Calculated properties

With GFN1-xTB (tight binding), we obtain for TiPt3S6Se2 (P3m1) a volume per atom of 17.1 Å³ per atom. With LDA, we obtain for strontium peroxide (I4/mmm) (under 4 GPa) a volume per atom of 12.6 Å³ per atom. Experiment gives SrO2 (I4/mmm) at ambient pressure a volume of 13.76 Å³/atom (diffraction). With PET-OMAD-S (machine-learned potential), we obtain for Be2Zn2STe3 (Cm) a volume per atom of 22.6 Å³ per atom. With PBE+D3(BJ), we obtain for GaB5N4P2 (P3m1) a volume per atom of 10.7 Å³ per atom. Calculations on ilmenite-type MgGeO3 (R-3) with revPBE+D3(BJ) yield a volume per atom of 10.0 Å³ per atom. Measurements on it find a volume of 9.67 Å³/atom (diffraction). Calculations on In2Ga2PAs3 (R3m) with PBE yield a volume per atom of 26.4 Å³ per atom. With rSCAN, we obtain for wurtzite AlAs (P63mc) a volume per atom of 22.9 Å³ per atom. When AlAs (F-43m) is measured, the volume is 22.67 Å³/atom (diffraction). With CHGNet 0.3.0 (machine-learned potential), we obtain for cubic lead hafnate (under 6 GPa) a volume per atom of 14.0 Å³ per atom. In experiments on PbHfO3 (Pbam) at ambient pressure, the volume is 14.12 Å³/atom (diffraction). With PBE, we obtain for TiAl3C3 (P6_3/mmc) (-2% biaxial strain parallel to (0001)) a volume per atom of 10.8 Å³ per atom. With CHGNet 0.3.0 (machine-learned potential), we obtain for rhombohedral germanium telluride (+0.8% biaxial strain parallel to (11-20)) a volume per atom of 27.2 Å³ per atom. Experiment gives unstrained GeTe (Fm-3m) a volume of 27.16 Å³/atom (diffraction). Calculations on In3Ga3PAs5 (Pmm2) (+0.75% uniaxial strain along [001]) with PBEsol yield a volume per atom of 25.0 Å³ per atom. With PBE+U, we obtain for lithium nickel borate (Cc) a volume per atom of 9.6 Å³ per atom.